First-principles data

Ni₃Ge₂ in P-6m2, no. 187 by GGA-PBEsol => second-order elastic constant C33 334.2 GPa, second-order elastic constant C44 48.48 GPa, Poisson's ratio (Hill) 0.342, longitudinal wave velocity of the polycrystalline aggregate 5.595 km s⁻¹, isotropic aggregate VS 2.740 km s⁻¹, elastic-constant Debye temperature TD 393.3 K
SnPbZrTiO₆ in R3m, no. 160 by r2SCAN+rVV10 => second-order elastic constant C33 206.7 GPa, second-order elastic constant C44 31.45 GPa, highest Γ-point phonon frequency of the simulation cell 809.7 cm⁻¹, Poisson's ratio (Hill) 0.344, longitudinal wave velocity of the polycrystalline aggregate 5.365 km s⁻¹, isotropic aggregate VS 2.616 km s⁻¹
Li3InGa in R3m by RPBE => second-order elastic constant C33 79.00 GPa, second-order elastic constant C44 21.42 GPa
SnGeSeTe in R3m, no. 160 by GGA-PBEsol => second-order elastic constant C33 55.83 GPa, second-order elastic constant C44 40.03 GPa, Poisson's ratio (Hill) 0.227, longitudinal wave velocity of the polycrystalline aggregate 3.669 km s⁻¹, isotropic aggregate VS 2.180 km s⁻¹, elastic-constant Debye temperature TD 241.4 K
Cu₂InAlO₄ in P-3m1, no. 164 by GGA-PBEsol => second-order elastic constant C33 451.4 GPa, second-order elastic constant C44 25.81 GPa
BaCa₂NSb in P4/mmm, no. 123 by SCAN => second-order elastic constant C33 89.94 GPa, second-order elastic constant C44 26.24 GPa, Poisson's ratio (Hill) 0.191
Lu4ScGaAl2O12 in R3 by GGA-PBEsol => second-order elastic constant C33 238.0 GPa, second-order elastic constant C44 79.39 GPa, highest Γ-point phonon frequency of the simulation cell 665.6 cm⁻¹
YB₂C₂ in P4/mbm, no. 127 by GGA-PBEsol => second-order elastic constant C33 227.5 GPa, second-order elastic constant C44 94.72 GPa, Poisson's ratio (Hill) 0.212, longitudinal wave velocity of the polycrystalline aggregate 8.999 km s⁻¹, isotropic aggregate VS 5.442 km s⁻¹, elastic-constant Debye temperature TD 832.1 K; vs observed: Debye temperature = 680 K (polycrystal, calorimetric, T^3 term of the heat capacity)
Sc₂Ge₂Se₃S₂ in P-3m1, no. 164 by rVV10 => second-order elastic constant C33 63.93 GPa, second-order elastic constant C44 15.94 GPa, highest Γ-point phonon frequency of the simulation cell 286.7 cm⁻¹
MgLaGa in P-62m, no. 189 by GGA-PBE => second-order elastic constant C33 87.54 GPa, second-order elastic constant C44 46.75 GPa
NbWAl₆ in P4/mmm, no. 123 by GGA-PBEsol => second-order elastic constant C33 285.4 GPa, second-order elastic constant C44 107.2 GPa, Poisson's ratio (Hill) 0.238
PtNiAl₃ in P3m1, no. 156 by GGA-PBE => second-order elastic constant C33 281.4 GPa, second-order elastic constant C44 81.49 GPa
Ga₂TeSe in P3m1, no. 156 by PBE+D3(BJ) => second-order elastic constant C33 35.22 GPa, second-order elastic constant C44 11.23 GPa, Poisson's ratio (Hill) 0.244, direction-averaged hole mass mh (harmonic mean) 0.175 m_e
HfZr₃Nb₂N₆ in P-6m2, no. 187 by GGA-PBEsol => second-order elastic constant C33 569.2 GPa, second-order elastic constant C44 138.1 GPa, Poisson's ratio (Hill) 0.260
HfNbN₂ in P-6m2, no. 187 by GGA-PBE => second-order elastic constant C33 577.1 GPa, second-order elastic constant C44 132.8 GPa, Poisson's ratio (Hill) 0.260
Cs₂FI in P4/mbm, no. 127 by BLYP => second-order elastic constant C33 37.43 GPa, second-order elastic constant C44 1.80 GPa
KYF4 in R-3m by DFT-LDA => second-order elastic constant C33 86.83 GPa, second-order elastic constant C44 32.93 GPa, Poisson's ratio (Hill) 0.282, longitudinal wave velocity of the polycrystalline aggregate 5.370 km s⁻¹, isotropic aggregate VS 2.959 km s⁻¹, elastic-constant Debye temperature TD 400.5 K
InCu₃O₂ in R-3m, no. 166 by GGA-PBEsol => second-order elastic constant C33 85.00 GPa, second-order elastic constant C44 4.53 GPa
ScSbSe2Te in R3m by PBE+D3(BJ) => second-order elastic constant C33 68.83 GPa, second-order elastic constant C44 27.25 GPa, Poisson's ratio (Hill) 0.240
CaMgTe₂ in P3m1, no. 156 by GGA-PBEsol => second-order elastic constant C33 43.64 GPa, second-order elastic constant C44 2.86 GPa, Poisson's ratio (Hill) 0.426, longitudinal wave velocity of the polycrystalline aggregate 3.227 km s⁻¹, isotropic aggregate VS 1.155 km s⁻¹, elastic-constant Debye temperature TD 116.1 K
Li2TaNbO6 in R-3 by GGA-PBE => second-order elastic constant C33 275.6 GPa, second-order elastic constant C44 110.9 GPa, Poisson's ratio (Hill) 0.220, longitudinal wave velocity of the polycrystalline aggregate 6.841 km s⁻¹, isotropic aggregate VS 4.097 km s⁻¹, elastic-constant Debye temperature TD 609.5 K
WC-type tantalum carbide by GGA-PBE => second-order elastic constant C33 765.3 GPa, second-order elastic constant C44 74.02 GPa
Cs₂BrI in P4/mmm, no. 123 by GGA-PBEsol => second-order elastic constant C33 28.29 GPa, second-order elastic constant C44 7.37 GPa, Poisson's ratio (Hill) 0.251, longitudinal wave velocity of the polycrystalline aggregate 2.337 km s⁻¹, isotropic aggregate VS 1.347 km s⁻¹, elastic-constant Debye temperature TD 128.4 K
RbC8 in P6/mmm by DFT-LDA => second-order elastic constant C33 46.32 GPa, second-order elastic constant C44 5.09 GPa, Poisson's ratio (Hill) 0.222
ScInO₃ in R3c, no. 161 by GGA-PBE => second-order elastic constant C33 221.1 GPa, second-order elastic constant C44 67.46 GPa, Poisson's ratio (Hill) 0.315, longitudinal wave velocity of the polycrystalline aggregate 6.797 km s⁻¹, isotropic aggregate VS 3.531 km s⁻¹, elastic-constant Debye temperature TD 505.1 K
GeSb2SeTe3 in R3m by DFT-LDA => second-order elastic constant C33 51.07 GPa, second-order elastic constant C44 34.39 GPa, Poisson's ratio (Hill) 0.237
LaSi₂TaO₈ in I-4m2, no. 119 by r2SCAN+D3(BJ)-ATM => second-order elastic constant C33 473.2 GPa, second-order elastic constant C44 62.80 GPa, Poisson's ratio (Hill) 0.337, longitudinal wave velocity of the polycrystalline aggregate 7.109 km s⁻¹, isotropic aggregate VS 3.526 km s⁻¹, elastic-constant Debye temperature TD 518.4 K
Nb₅CN₄ in I4/m, no. 87 by GGA-PBEsol => second-order elastic constant C33 725.6 GPa, second-order elastic constant C44 107.9 GPa
Zn₅S₂Se₂Te in I-4m2, no. 119 by GGA-PBE => second-order elastic constant C33 79.23 GPa, second-order elastic constant C44 37.25 GPa, Poisson's ratio (Hill) 0.296, longitudinal wave velocity of the polycrystalline aggregate 4.442 km s⁻¹, isotropic aggregate VS 2.392 km s⁻¹, elastic-constant Debye temperature TD 278.8 K
YScInN3 in P3m1 by GGA-PBE => second-order elastic constant C33 325.8 GPa, second-order elastic constant C44 78.45 GPa
ZrMoS₄ in P-6m2, no. 187 by GFN1-xTB (tight binding) (remark: doubtful: it relaxed to a cell whose proportions differ from the given one's by over 8%) => second-order elastic constant C33 75.89 GPa, second-order elastic constant C44 7.28 GPa
NaLiTaNbO₆ in R3, no. 146 by GGA-PBE => second-order elastic constant C33 207.7 GPa, second-order elastic constant C44 46.36 GPa, highest Γ-point phonon frequency of the simulation cell 886.9 cm⁻¹, ΔE_mix vs. R3 Li₂TaNbO₆ and R3 Na₂TaNbO₆ 16.59 meV/atom, Poisson's ratio (Hill) 0.266, longitudinal wave velocity of the polycrystalline aggregate 5.615 km s⁻¹